Computed values

At the PBE level, a neutral vacancy on the nitrogen sublattice (V_{N}) (next to 2 Hf, 2 Nb and 2 Ti) in HfTiNb2N4 (hafnium titanium niobium nitride) in Pmm2 (32-atom supercell, referenced to the pure elements) (remark: doubtful: it includes the strain energy of another functional's geometry) shows a formation energy of 2.90 eV.
According to LDA, a neutral vacancy on the nitrogen sublattice (V_{N}) in Mg3ZnN (magnesium zinc nitride) in R-3m (40-site supercell) (remark: doubtful) has a density of states within about 0.4 eV of the Fermi level of 0.283 states/eV per atom.
According to PBE, a neutral bismuth-on-thallium antisite (Bi_{Tl}) in TlBiSe2 (thallium bismuth selenide) in R-3m (28-site supercell) has a mean outward shift of the defect site's first shell of neighbours of -0.195 Å and a largest shift of a host atom of 0.203 Å.
At the vdW-DF level, Ti2VN3 (titanium vanadium nitride) in I4/mmm shows a volume of 9.7 Å³/atom.
At the r2SCAN level, BiSbTe3 in P2/m (remark: doubtful: it includes the strain energy of another functional's geometry) shows an energy of mixing from Bi2Te3 and Sb2Te3 in the R-3m structure of 1.771 meV/atom.
At the MACE-MPA-0 (machine-learned potential) level, TaSiC2 in P6_3mc (remark: without LO-TO splitting) shows a highest zone-center phonon of 621 cm-1.
According to LDA, the (001) face of Ni3In2Sb2 (nickel indium antimonide) in C2/m (thickness t = 14.9 Å) has a work function of 4.13 eV.
According to PBEsol, the (001) face of LiNiO2 (lithium nickelate) in I4_1/amd (thickness t = 8.3 Å) has a work function of 5.01 eV.
At the PBEsol level, CrF3 (chromium trifluoride) in R-3c shows a largest spin moment on one atom of 2.819 μB. In experiments on CrF3 (R-3c), the ordered moment is 3 μB (rhombohedral VF3 type, for Cr, neutron diffraction).
At the MACE-MPA-0 (machine-learned potential) level, Tl3AsSe2S in Cm shows a formation energy of -0.32 eV/atom.
At the PBEsol level, a neutral Si vacancy (site 2 of 2) in Be4HfTi3Si4 in P2/m (24-atom cell) shows a mean outward shift of the defect site's first shell of neighbours of -0.190 Å and a largest shift of a host atom of 0.210 Å.
At the HSE06@PBE level, the (001) face of rutile magnesium fluoride (thickness t = 4.5 Å) shows an electron affinity of 1.57 eV.
At the HSE06 level, the (110) face of RbNaTiF6 (rubidium sodium titanium fluoride) in F-43m (thickness t = 9.0 Å) shows a calculated band gap of 6.33 eV.
According to LAK, the (11-20) face of InN (indium(III) nitride) (thickness t = 8.8 Å) has an electron affinity of 4.83 eV. When InN (P63mc) is measured, the electron affinity is 5.8 eV (approximate).
At the PW91 level, the (11-20) face of BeGeAs2 in R3m (thickness t = 3.8 Å) shows an electron affinity of 4.43 eV.
According to revPBE, BaPbZr2O6 (barium lead zirconium oxide) in P4/mmm has a formation energy of -2.70 eV/atom.
At the RPBE level, the (110) face of ordered Hf0.5Zr0.5O2 in I4_1/a (thickness t = 3.6 Å) shows an electron affinity of 2.12 eV.
At the BLYP level, CrTaO4 (chromium tantalate) in I4_1md shows a magnetic moment of 0.50 μB/atom.
According to HSE06@PBE, PbBrI in R3m has a calculated band gap of 3.09 eV.
According to PBEsol, the (110) face of TiMoRe2 intermetallic in Fm-3m (thickness t = 6.6 Å) has a work function of 4.43 eV.
At the r2SCAN level, the (010) face of orthorhombic lead(II) fluoride (thickness t = 3.9 Å) shows an electron affinity of 2.00 eV.
At the GFN1-xTB (tight binding) level, Sn substituting for Ti (next to 3 S and 3 Se) in Ti3SeS2 in Cm (1 in 18) shows a density of states within about 0.4 eV of the Fermi level of 2.436 states/eV per atom.
According to PBE, silicon-site arsenic (As_{Si}) in Ta2Si (ditantalum silicide) in I4/mcm (on 1 of 8 sublattice sites) has a density of states within about 0.4 eV of the Fermi level of 0.588 states/eV per atom.
At the PBE level, a neutral vacancy on the selenium sublattice (V_{Se}) in ordered PbS0.75Se0.25 in R-3m (32-site supercell) (remark: doubtful) shows a net spin moment of the cell of 0.117 μB and a largest spin moment on one atom of 0.016 μB.
At the r2SCAN level, F substituting for N (site 2 of 4) in TaNb6N7 in P-6m2 (14.3% F) (remark: doubtful) shows a net spin moment of the cell of 0.116 μB and a largest spin moment on one atom of 0.034 μB.
According to MACE-MPA-0 (machine-learned potential), the (110) face of Fe4Ni3 intermetallic in C2/m (thickness t = 3.9 Å) has a surface energy of 2.10 J/m2.
At the PBEsol level, the (0001) face of ilmenite-type magnesium metatitanate (thickness t = 13.9 Å) shows a mean distance to the nearest neighbour of 1.892 Å, a distance between the film's outermost nuclei of 11.95 Å and a shortest distance between two atoms of 1.839 Å.
According to PBE, a neutral vacancy on the silicon sublattice (V_{Si}) (4-fold site) in gamma-silicon nitride in Fd-3m (supercell of 28 atoms, under silicon-rich conditions) (remark: doubtful: the cell, or its vacuum, may be too small for this result) has a formation energy of 9.14 eV.
At the PBEsol level, a neutral vacancy on the silicon sublattice (V_{Si}) in Si4GeC3 in P-43m (32-site supercell) (remark: doubtful) shows a density of states within about 0.4 eV of the Fermi level of 0.159 states/eV per atom.
According to r2SCAN+D3(BJ), the (100) face of ordered Ga0.8Al0.2P in Imm2 (thickness t = 7.8 Å) (remark: doubtful: the k-points may have missed a band edge, or a crossing of bands) has an electron affinity of 4.10 eV.
According to PET-OMat-S (machine-learned potential), MgZn2 intermetallic in Cmcm has a volume of 17.0 Å³/atom. Experimentally, MgZn2 (P63/mmc) has a volume of 16.23 Å³/atom (diffraction).
According to RPBE, the (010) face of NiAgCu4 intermetallic in Cm (thickness t = 3.7 Å) (remark: doubtful) has a density of states within about 0.2 eV of the Fermi level of 0.449 states/eV per atom.